DFT results

When SnBiSbTe4 (R3m) is calculated with rVV10 (remark: doubtful: the gap is so narrow that the bands may be inverted), the hole mass (harmonic mean over directions) is 0.077 m_e.
We ran PBEsol on a (101̄0) slab of ScHfSi (P6₃/mmc, no. 194) (t_film = 16.1 Å) and found that its density of states within about 0.2 eV of the Fermi level is 1.006 states/eV per atom.
We ran r²SCAN on a neutral missing platinum atom (v_Pt) (next to 11 Pt and 1 Ti) in TiPt₈ (I4/mmm, no. 139) (27-atom host supercell) and found that its density of states within about 0.4 eV of the Fermi level is 0.806 states/eV per atom.
When a nitrogen dopant on an oxygen site (N_O) (next to 2 Ge and 1 Si) in GeSiO₄ (Cmmm, no. 65) (1 in every 16 substituted) is calculated with r²SCAN, the net spin moment of the cell is 1 μB and the largest spin moment on one atom is 0.612 μB.
When Al₅As₂PSb₂ (C2, no. 5) is calculated with LDA (remark: doubtful: it includes the strain energy of another functional's geometry), the energy of mixing from Al5As3Sb2 and Al5P3Sb2 in the C2 structure is 0.697 meV/atom.
We ran PBE0@PBE on a (001) slab of argutite (GeO₂) (t_film = 8.7 Å) and found that its ionization potential is 8.8 eV.
When a neutral Te-on-Pb antisite in rock-salt PbTe (Fm-3m) (32-atom cell, Te-rich) is calculated with MACE-MPA-0 (machine-learned potential), the formation energy is 0.7 eV.
When MnNiP (P6̄2m, no. 189) is calculated with AM05 (remark: doubtful: the average over energy may be far from the value at the Fermi level itself, and can even change the other way), the spin polarisation near the Fermi level is -46.82 %.
When In₂Ga₂As₂BiSb (Pm, no. 6) is calculated with LDA, the volume is 28 Å³ per atom.
We ran revTPSS on a bismuth dopant on a germanium site (Bi_Ge) in WGe₂ (I4/mmm, no. 139) (1 in every 18 substituted) (remark: doubtful: it includes the strain energy of another functional's geometry) and found that its substitution energy is 2.7 eV.
When rock-salt CaTe is calculated with PBEsol, the volume is 31 Å³ per atom. When CaTe (Fm-3m) is measured, the volume is 31.93 Å³/atom (diffraction).
We ran MACE-MPA-0 (machine-learned potential) on a (110) slab of L10 AuCu (P4/mmm, no. 123) (t_film = 8.0 Å) and found that its surface energy is 1.0 J/m².
When a (100) slab of Ag₂HgSiTe₄ (I4̄2m, no. 121) (t_film = 9.4 Å) is calculated with PET-MAD-S 1.6 (machine-learned potential), the surface energy is 0.4 J/m².
We ran LDA on a neutral missing silicon atom (v_Si) in Sn₂GeSi (P4̄m2, no. 115) (32-atom host supercell) and found that its computed gap between filled and empty levels is 0.000 eV.
When a two-dimensional structure of PbBr₂ (Pnma, no. 62) (1L) is calculated with LDA, the mean electron effective mass is 0.31 electron masses.
When InAl₂As₃ (P3m1, no. 156) is calculated with HSE06, the computed band gap is 1.7 eV.